| compound | space group | case | functional | result | measured |
|---|---|---|---|---|---|
| Bi2SnTe4 | #67 | - | DFT-PBE | density 6.888 g/cm³; mean distance to the nearest neighbour 3.150 Å; lattice constant a 8.965 Å; lattice constant b 12.59 Å; lattice constant c 8.947 Å | Bi2SnTe4 (trigonal, R-3m): density = 7.49 g/cm³ (calculated from lattice parameters) |
| rock-salt LaTe | Fm-3m | +0.75% biaxial strain in the (110) plane | DFT (r2SCAN) | density 6.421 g/cm³; mean distance to the nearest neighbour 3.247 Å; shortest distance from Te to its first shell of neighbours 3.247 Å; longest distance from Te to its first shell of neighbours 3.270 Å; strain normal to the (110) plane -0.692 % | unstrained LaTe (cubic, Fm-3m): density = 6.68 g/cm³ (theoretical density) |
| cassiterite (SnO2) | - | - | DFT-PBE | density 6.611 g/cm³; mean distance to the nearest neighbour 2.092 Å; lattice constant a 4.832 Å; lattice constant c 3.243 Å; shortest distance from Sn to another atom 2.092 Å | density = 6950 kg/m³ (tetragonal, 293 K), a = 4.737, c = 3.186 Å (rutile, low temperature) |
| MnK2F6 | #225 | - | DFT-PBEsol | density 3.044 g/cm³; mean distance to the nearest neighbour 2.052 Å; lattice constant a 8.139 Å; mean distance from the K site to its 12 nearest neighbours 2.886 Å | density = 2.891 g/cm³ (cubic, K2PtCl6 type, X-ray diffraction), a = 8.22 Å (powder, experimental value quoted from Hoppe and Hofmann) |
| Pt2SSe3 | #12 | - | PBE+D3(BJ) | density 9.456 g/cm³; mean distance to the nearest neighbour 2.468 Å; lattice constant a 9.673 Å; lattice constant b 7.433 Å; lattice constant c 8.038 Å; β of the conventional cell 126.8 ° | - |
| InScBaSi2 | #65 | - | DFT-PBE | density 4.652 g/cm³; mean distance to the nearest neighbour 2.788 Å; lattice constant a 10.98 Å; lattice constant b 12.05 Å; lattice constant c 3.812 Å; mean distance from the Sc site to its 6 nearest neighbours 2.840 Å | - |
| Al2GaB3P6 | #156 | - | DFT (r2SCAN) | density 2.973 g/cm³; mean distance to the nearest neighbour 2.100 Å; lattice constant a 3.509 Å; lattice constant c 17.91 Å | - |
| Hf3ZrS8 | Immm | - | DFT-PBE | density 5.328 g/cm³; mean distance to the nearest neighbour 2.514 Å; lattice constant a 7.409 Å; lattice constant b 8.617 Å; lattice constant c 8.622 Å; mean distance from the S site to its 3 nearest neighbours 2.547 Å | - |
| ScBN2 | Pmmn | - | DFT-PBE | density 3.554 g/cm³; mean distance to the nearest neighbour 1.660 Å; lattice constant a 2.844 Å; lattice constant b 4.795 Å; lattice constant c 5.741 Å; mean distance from the Sc site to its 3 nearest neighbours 2.062 Å | - |
| InTaS2 | #194 | - | DFT (r2SCAN) | density 7.100 g/cm³; mean distance to the nearest neighbour 2.566 Å; lattice constant a 3.315 Å; lattice constant c 17.70 Å; mean distance from the In site to its 2 nearest neighbours 2.869 Å | - |
| In2CS | P3m1 | - | DFT-PBE | density 5.310 g/cm³; mean distance to the nearest neighbour 2.294 Å; lattice constant a 3.836 Å; lattice constant c 6.717 Å; mean distance from the In site to its first shell of neighbours 2.235 Å | - |
| Ti2PbSi | Pmn21 | - | DFT-PBE | density 7.266 g/cm³; mean distance to the nearest neighbour 2.596 Å; lattice constant a 3.758 Å; lattice constant b 7.299 Å; lattice constant c 5.515 Å; mean distance from the Ti site to its first shell of neighbours 2.693 Å | - |
| Hf5GaSn3 | P63/mcm | - | DFT-PBEsol | density 12.03 g/cm³; mean distance to the nearest neighbour 2.821 Å; lattice constant a 8.541 Å; lattice constant c 5.763 Å; mean distance from the Ga site to its 8 nearest neighbours 2.751 Å | a = 8.556, c = 5.786 Å (single crystal, single-crystal X-ray diffraction) |
| SnAuIn2 | #164 | - | DFT-PBE | density 8.487 g/cm³; mean distance to the nearest neighbour 2.936 Å; lattice constant a 3.920 Å; lattice constant c 8.017 Å; mean distance from the Au site to its 6 nearest neighbours 2.840 Å | - |
| VSnSSe3 | P3m1 | - | rev-vdW-DF2 | density 5.395 g/cm³; mean distance to the nearest neighbour 2.579 Å; lattice constant a 3.633 Å; lattice constant c 11.81 Å; mean distance from the Sn site to its 6 nearest neighbours 2.688 Å | - |
| AlB3N2P2 | #160 | - | DFT-PBEsol | density 3.119 g/cm³; mean distance to the nearest neighbour 1.794 Å; lattice constant a 3.044 Å; lattice constant c 29.73 Å; mean distance from the P site to its 4 nearest neighbours 1.910 Å | - |
| GeScSb3Te7 | #156 | - | rev-vdW-DF2 | density 6.119 g/cm³; mean distance to the nearest neighbour 2.978 Å; lattice constant a 4.255 Å; lattice constant c 23.82 Å; mean distance from the Sc site to its 6 nearest neighbours 2.957 Å | - |
| AgRu | #187 | - | DFT-PBE | density 10.97 g/cm³; mean distance to the nearest neighbour 2.747 Å; lattice constant a 2.747 Å; lattice constant c 4.841 Å; mean distance from the Ru site to its 12 nearest neighbours 2.820 Å | - |
| Zr2GeSiO8 | Pmmm | - | DFT-PBEsol | density 5.221 g/cm³; mean distance to the nearest neighbour 1.924 Å; lattice constant a 3.024 Å; lattice constant b 6.512 Å; lattice constant c 6.640 Å; mean distance from the Zr site to its 6 nearest neighbours 2.045 Å | - |
| hcp Ta | P63/mmc | - | DFT-PBEsol | density 16.57 g/cm³; mean distance to the nearest neighbour 2.870 Å; lattice constant a 2.870 Å; lattice constant c 5.085 Å; shortest distance from Ta to another atom 2.870 Å | Ta (Im-3m): density = 16.6 g/cm³ (bulk) |
| SiO2 | #141 | - | DFT-PBEsol | density 3.850 g/cm³; mean distance to the nearest neighbour 1.763 Å; lattice constant a 3.503 Å; lattice constant c 8.449 Å; shortest distance from Si to another atom 1.763 Å | SiO2 (hexagonal quartz-like): density = 2.65 g/cm³ |
| SnK2Cl6 | #14 | - | DFT-PBE | density 2.454 g/cm³; mean distance to the nearest neighbour 2.639 Å; lattice constant a 7.226 Å; lattice constant b 7.600 Å; lattice constant c 12.32 Å; β of the conventional cell 125.0 ° | a = 6.983, b = 7.012 Å (40 K, neutron powder diffraction, on the paper's own axes); SnK2Cl6 (cubic, Fm-3m): density = 2.71 g/cm³ |
| rock-salt PbSe | Fm-3m | - | DFT-PBEsol | density 8.359 g/cm³; mean distance to the nearest neighbour 3.052 Å; lattice constant a 6.104 Å; mean distance from the Se site to its 6 nearest neighbours 3.052 Å | density = 8.15 g/cm³ (cubic), a = 6.12 Å (rock-salt, 300 K) |
| chalcopyrite GaAgSe2 | #122 | - | DFT-PBEsol | density 5.735 g/cm³; mean distance to the nearest neighbour 2.469 Å; lattice constant a 5.916 Å; lattice constant c 11.10 Å; mean distance from the Se site to its 4 nearest neighbours 2.513 Å | density = 5.84 g/cm³ (chalcopyrite, X-ray), a = 5.98 Å (chalcopyrite, 300 K) |
| W4TiHf | #216 | - | DFT-PBE | density 14.84 g/cm³; mean distance to the nearest neighbour 2.822 Å; lattice constant a 7.550 Å; mean distance from the Ti site to its 16 nearest neighbours 3.165 Å | - |
| rock salt SnAs | - | - | DFT-PBEsol | density 6.887 g/cm³; mean distance to the nearest neighbour 2.858 Å; lattice constant a 5.716 Å; mean distance from the Sn site to its 3 nearest neighbours 2.858 Å | a = 5.68 Å (rock-salt) |
| δ′-NbN | #194 | started as NiAs type | DFT-PBE | density 8.124 g/cm³; mean distance to the nearest neighbour 2.240 Å; lattice constant a 2.933 Å; lattice constant c 5.866 Å; shortest distance from Nb to another atom 2.240 Å | a = 2.968, c = 5.548 Å (hexagonal); NbN (cubic, Fm-3m): density = 8360 kg/m³ |
| Ge2Al2O5 | P-3m1 | - | rev-vdW-DF2 | density 4.612 g/cm³; mean distance to the nearest neighbour 2.068 Å; lattice constant a 2.988 Å; lattice constant c 13.00 Å; mean distance from the Al site to its 3 nearest neighbours 1.841 Å | - |
| LiNbO2 | P3m1 | - | DFT-PBE | density 5.360 g/cm³; mean distance to the nearest neighbour 2.075 Å; lattice constant a 2.918 Å; lattice constant c 22.16 Å | - |
| Mn2IrFe | #225 | -1% uniaxial strain along [001] | DFT-PBE | density 11.69 g/cm³; mean distance to the nearest neighbour 2.547 Å; shortest distance from Mn to its first shell of neighbours 2.547 Å; longest distance from Mn to its first shell of neighbours 2.547 Å; mean transverse strain 0.436 % | - |
| NbHfO4 | #65 | - | DFT-PBEsol | density 7.655 g/cm³; mean distance to the nearest neighbour 2.044 Å; lattice constant a 6.794 Å; lattice constant b 6.909 Å; lattice constant c 3.100 Å; shortest distance from Nb to another atom 2.021 Å | - |
| AuNaClI | #25 | - | PBE+D3(BJ) | density 5.983 g/cm³; mean distance to the nearest neighbour 2.655 Å; lattice constant a 4.539 Å; lattice constant b 5.052 Å; lattice constant c 4.627 Å; mean distance from the Na site to its 8 nearest neighbours 3.160 Å | - |